DFT results

The (110) face of Ti3FeRh2 (P4/mmm) (d_slab = 4.1 Å) was studied in MACE-MPA-0 (machine-learned potential), where its surface energy γ equals 1.93 J/m^2.
Within r²SCAN+rVV10, the point defect Te_Sb (site 2 of 5) in Ga2Al4AsSb5 (C2) (on 1 of 15 sublattice sites) (remark: doubtful) is found to have a substitutional energy of 0.29 eV.
Ag substituting for Ir (site 3 of 3) in La2ScIr4Ga3 (C222) (1 in 12) was studied in r2SCAN meta-GGA, where its lattice parameter a equals 6.025 Å, its unit-cell edge length b equals 6.026 Å, its unit-cell parameter c equals 10.89 Å, its average bond length at the dopant site (5 nearest neighbors) equals 2.775 Å and its change in average atomic volume equals 1.228 %.
Ga substituting for Si in La3CuAl3Si2 (P31m) (1 in 6) was studied in HSE06 hybrid DFT, where its density of states N(E) averaged over approximately EF ± 0.4 eV equals 0.370 states/eV per atom.
Within rVV10, the neutral point defect Pt_i in Pt5S4Se6 (P-3m1) (relative to the pure elements, supercell of 60 atoms) is found to have a ΔEf of 1.55 eV.
Mg3La3AuIn2 (P31m) was studied in r2SCAN meta-GGA, where its lattice parameter a equals 7.773 Å and its unit-cell parameter c equals 4.757 Å.
Within r2SCAN meta-GGA, a sheet of MgMn2Cl6 (C2/m) (1 layer) (remark: not the ground state) is found to have a net magnetic moment μ of 1.11 Bohr magnetons per atom.
Within B1WC, the point defect S_O (6-fold site) in hexagonal La2O3 (P-3m1) (on 1 of 18 sublattice sites) is found to have a calculated max. energy gap near EF of 4.910 eV and a calculated energy of the lowest unoccupied state relative to the highest occupied state of 4.910 eV. Experiment gives undoped La2O3 (P-3m1) a band gap of 5.4 eV (single crystal, optical absorption edge).
The (100) face of LaPtAuSi2 (P4/nmm) (d_slab = 8.6 Å) was studied in r2SCAN meta-GGA, where its surface energy γ equals 1.36 J/m^2.
Within r2SCAN meta-GGA, MgHg3Te4 (R3m) is found to have a heat of formation of -0.41 eV atom⁻¹.
Within PET-OMat-S (machine-learned potential), Fe2Au4Pd3 (C2/m) is found to have a Voigt–Reuss–Hill shear modulus of 37.97 GPa, a VRH Young's modulus of 104.9 GPa, a largest normal-mode wavenumber at the simulation cell's Brillouin-zone center of 183.3 cm^-1, an isotropic Poisson ratio (VRH) of 0.382, an isotropic aggregate VP of 3.745 km s⁻¹ and a polycrystalline shear wave velocity of 1.636 km s⁻¹.
The neutral point defect Se_Cu in CsCuZnSe2 (Cmme) (relative to the pure elements, supercell of 30 atoms) was studied in DFT-LDA (remark: doubtful: it includes the strain energy of another functional's geometry), where its ΔEf equals -0.12 eV.